PBE run on RePt9 [No. 187], at a pressure of 12 GPa finished: density of states within about 0.2 eV of the Fermi level = 1.397 states/eV per atom
PBEsol run on InGa2P3 [No. 44], at a pressure of 8 GPa finished: volume = 19.9 Å³ per atom
PET-MAD-S 1.6 (machine-learned potential) run on tungsten(IV) selenide (WSe2), freestanding sheet (remark: without LO-TO splitting) finished: highest zone-center phonon frequency = 304 cm⁻¹
r²SCAN run on platinum diarsenide (PtAs2) [No. 205] finished: bulk modulus = 151 GPa [observed: bulk modulus 224 GPa (cubic pyrite, powder, synchrotron X-ray diffraction in diamond anvil cell)]